{"formula": "HfZrC2", "sg": "R-3m", "case": "F-for-C substitution, substituted fraction x = 1/14", "xc": "DFT-LDA", "remark": "doubtful: it includes the strain energy of another functional's geometry", "substitutional energy [eV]": -3.6}
{"formula": "hexagonal LaCl3 (0001)", "sg": "P6_3/m", "case": "6.5 Å thin film", "xc": "PET-OMat-S (machine-learned potential)", "surface energy [J/m^2]": 0.3}
{"formula": "Fe2B", "sg": "I4/mcm", "xc": "GGA-PBE", "D(E) averaged from about 0.4 eV below to about 0.4 eV above E_F [states/eV per atom]": 0.788, "spin polarisation of the electronic states near the Fermi level [%]": -17.13, "highest spin magnetic moment among all atomic sites [μB]": 1.943, "experimental value": "ordered moment 1.9 μB (tetragonal CuAl2-type, for Fe)"}
{"formula": "3R-TaS2", "case": "two-dimensional (2D) nanosheet, 1 monolayer", "xc": "PET-MAD-S 1.6 (machine-learned potential)", "remark": "doubtful: it includes the strain energy of another functional's geometry", "formation energy [eV/atom]": -1.2}
{"formula": "CaF2-type CoSi2 (110)", "case": "5.6 Å thin film", "xc": "GGA-PBEsol", "mean distance to the closest neighbouring atom [Å]": 2.284, "film thickness (nucleus to nucleus) [Å]": 3.786, "shortest interatomic distance [Å]": 2.270}
{"formula": "Sn2S3Se", "sg": "Pm", "case": "sheet, 1 layer", "xc": "r²SCAN+rVV10", "remark": "doubtful", "conduction band minimum below the vacuum level [eV]": 5.2}
{"formula": "L10 PdAu", "xc": "r²SCAN", "remark": "doubtful", "D(E) averaged from about 0.4 eV below to about 0.4 eV above E_F [states/eV per atom]": 0.627}
{"formula": "LiGaAsI", "sg": "R3m", "xc": "DFT-LDA", "remark": "doubtful: it includes the strain energy of another functional's geometry", "formation energy [eV/atom]": -0.7}
{"formula": "Rb12IClBr10", "sg": "C2/m", "xc": "PBEsol+D3", "remark": "doubtful", "reciprocal of the direction-averaged inverse hole effective mass [m_e]": 1.258}
{"formula": "Al2SSe", "sg": "P-6m2", "xc": "PBE+D3(BJ)", "reciprocal of the direction-averaged inverse hole effective mass [m_e]": 0.509, "Voigt–Reuss–Hill shear modulus [GPa]": 19.70, "E_Hill [GPa]": 49.29, "C11 [GPa]": 101.5, "C12 [GPa]": 27.23, "C13 [GPa]": 10.01}
{"formula": "HfMoCN", "sg": "P3m1", "xc": "GGA-PBE", "remark": "doubtful: it includes the strain energy of another functional's geometry", "formation energy [eV/atom]": -0.6}
{"formula": "Ta3NbO10", "sg": "Amm2", "case": "neutral O vacancy (site 4 of 6), 28-atom host supercell, chemical potentials taken from the elemental phases", "xc": "GGA-PBE", "ΔE_f [eV]": 5.1}
{"formula": "PbCdSe2 (100)", "sg": "Pmn2_1", "case": "4.0 Å thin film", "xc": "GGA-PBEsol", "mean distance to the closest neighbouring atom [Å]": 2.726, "film thickness (nucleus to nucleus) [Å]": 1.913, "shortest interatomic distance [Å]": 2.702}
{"formula": "α-WP2", "case": "neutral P vacancy (8-fold site), 36-atom supercell", "xc": "r²SCAN", "D(E) averaged from about 0.4 eV below to about 0.4 eV above E_F [states/eV per atom]": 0.363}
{"formula": "W2MoTaN4", "sg": "P3m1", "case": "(11-20) surface, 5.8 Å film", "xc": "GGA-PBEsol", "remark": "doubtful: it includes the strain energy of another functional's geometry", "surface energy [J/m^2]": 2.8}
{"formula": "YNbO4", "sg": "P2/c", "case": "Mo-for-Nb substitution, substituted fraction x = 1/4", "xc": "optB88-vdW", "remark": "doubtful: it includes the strain energy of another functional's geometry", "substitutional energy [eV]": 3.2}